Computed values

AgMo (space group P4/nmm) / DFT-PBE / V/N: 17.1 A^3/atom
Al3N2As (space group P3m1) / DFT-PBEsol / formation energy: -0.78 eV per atom
spinel ZnCr2S4 (space group Fd-3m), -1% uniaxial strain along [001] / DFT-PBE (remark: without LO-TO splitting) / highest optical phonon frequency at Γ: 368 cm^-1
ordered Cd0.5Hg0.5Te (space group R3m) / SevenNet-l3i5 (machine-learned potential) / formation energy: -0.32 eV per atom
wurtzite gallium nitride, [0001]–[11-20] shear strain: +3.6% / DFT-PBE / mean nearest-neighbor separation: 1.961 Å / minimum first-shell distance around N: 1.961 Å / longest N bond length in the first coordination shell: 1.976 Å
SnCdO2 (space group P4mm), on the lattice of SnZnO2 / PBE+D3(BJ) / hole eff. mass (directional harmonic avg.): 0.757 m0
Al2NiTi (space group Fm-3m), P = 4.5 GPa / DFT-PBE (remark: doubtful) / magnetization M: 0.00 μ_B/atom
ordered Hf0.25Zr0.25Ti0.5O2 (space group Pm), [100]–[010] shear strain: +3% / DFT-PBE (remark: doubtful: the differences between the cells may be largely numerical noise or rounding) / average electron effective mass: 1.70 m0
ordered AlSb0.5As0.5 (space group Pmn2_1) / HSE06@PBE / calculated direct gap Eg,dir: 1.445 eV
ReSSe (space group P-6m2) / DFT-HSE06 / calculated Eg: 0.00 eV [expt.: ReSSe (alloy, P-1): optical gap = 1.39 eV (exciton peak in optical absorption)]
W3Nb (space group Cmmm), (001)-plane biaxial strain: -3% / MACE-MPA-0 (machine-learned potential) / V/N: 16.0 A^3/atom
CdPb2Te3 (space group P-3m1) / DFT-PBE (remark: without LO-TO splitting) / highest optical phonon frequency at Γ: 113 cm^-1